We ran PBE on Dy4Fe13B4 (Cmmm) and found that its length of lattice vector a is 12.23 angstrom, its length of lattice vector b is 12.24 angstrom and its lattice parameter c is 3.955 angstrom.
When RhAl₃ (Pm-3m, No. 221) is calculated with PBEsol, the length of lattice vector a is 3.852 angstrom, the ρ is 5.343 g/cm^3, the mean nearest-neighbour distance is 2.724 angstrom, the shortest Rh–neighbor distance in the first coordination shell is 2.724 angstrom and the distance from Rh to its farthest first-shell neighbor is 2.724 angstrom.
We ran r²SCAN on ordered Zr₀.₂₅Hf₀.₇₅Si (Cmc2₁, No. 36) (Cmc21-type order, 40% pairs of dissimilar atoms) and found that its length of lattice vector a is 7.552 angstrom, its length of lattice vector b is 10.49 angstrom, its lattice parameter c is 6.895 angstrom, its ρ is 8.985 g/cm^3 and its mean nearest-neighbour distance is 2.579 angstrom.
We ran PBE on Cu2SSe (P3m1) and found that its length of lattice vector a is 3.888 angstrom, its lattice parameter c is 17.12 angstrom, its ρ is 5.292 g/cm^3, its mean nearest-neighbour distance is 2.309 angstrom, its shortest S–neighbor distance in the first coordination shell is 2.251 angstrom and its distance from S to its farthest first-shell neighbor is 2.385 angstrom.
We ran PBE+U on Fe₄O₃F₅ (Cmcm, No. 63) and found that its length of lattice vector a is 7.019 angstrom, its length of lattice vector b is 6.472 angstrom and its lattice parameter c is 12.33 angstrom.
When ordered Si₀.₅Sn₀.₅ (Imm2, No. 44) (under biaxial strain of +2.4% in the (001) plane) is calculated with PBEsol, the length of lattice vector a is 4.295 angstrom, the length of lattice vector b is 4.349 angstrom, the lattice parameter c is 17.61 angstrom, the ρ is 4.447 g/cm^3, the mean nearest-neighbour distance is 2.562 angstrom and the shortest Sn–neighbor distance in the first coordination shell is 2.610 angstrom.
We ran PBEsol on Cs4Au6S5 (P31m) (-1% uniaxial strain along [11-20]) and found that its length of lattice vector a is 10.22 angstrom, its lattice parameter c is 5.342 angstrom, its ρ is 6.487 g/cm^3, its mean nearest-neighbour distance is 2.619 angstrom, its shortest Cs–neighbor distance in the first coordination shell is 3.476 angstrom and its distance from Cs to its farthest first-shell neighbor is 4.436 angstrom. Measurements on unstrained Cs4Au6S5 (P31m) find a = 10.243 Å (single crystal, single-crystal X-ray diffraction).
We ran PBE on AuSbTe₂ (R3m, No. 160) and found that its length of lattice vector a is 4.265 angstrom, its lattice parameter c is 21.21 angstrom, its ρ is 8.558 g/cm^3, its mean nearest-neighbour distance is 2.918 angstrom, its shortest Te–neighbor distance in the first coordination shell is 2.831 angstrom and its distance from Te to its farthest first-shell neighbor is 3.330 angstrom.
When PtPd₃Ge₄ (Pm, No. 6) (under biaxial strain of -3% in the (001) plane) is calculated with PBEsol, the length of lattice vector a is 5.548 angstrom, the length of lattice vector b is 3.511 angstrom, the lattice parameter c is 6.391 angstrom, the ρ is 10.74 g/cm^3, the mean nearest-neighbour distance is 2.465 angstrom and the shortest Pt–neighbor distance in the first coordination shell is 2.465 angstrom.
We ran PBEsol on Mn2SeTe (C222) (+1% uniaxial strain along [001]) and found that its length of lattice vector a is 5.775 angstrom, its length of lattice vector b is 5.943 angstrom, its lattice parameter c is 5.979 angstrom, its ρ is 5.121 g/cm^3, its mean nearest-neighbour distance is 2.512 angstrom and its shortest Te–neighbor distance in the first coordination shell is 2.649 angstrom.
We ran PBEsol on monoclinic HfO₂ and found that its length of lattice vector a is 5.096 angstrom, its length of lattice vector b is 5.177 angstrom, its lattice parameter c is 5.271 angstrom, its ρ is 10.20 g/cm^3, its mean nearest-neighbour distance is 2.071 angstrom and its lattice angle β of the conventional cell is 99.62 deg. As measured, it has a = 5.116, b = 5.172, c = 5.295 Å (on the paper's own axes) and a density of 10050 kg/m³ (monoclinic).
We ran PBE on Pd₂GeBi (Cm, No. 8) and found that its length of lattice vector a is 7.053 angstrom, its length of lattice vector b is 8.514 angstrom, its lattice parameter c is 5.427 angstrom, its ρ is 10.57 g/cm^3, its mean nearest-neighbour distance is 2.716 angstrom and its lattice angle β of the conventional cell is 107.6 deg.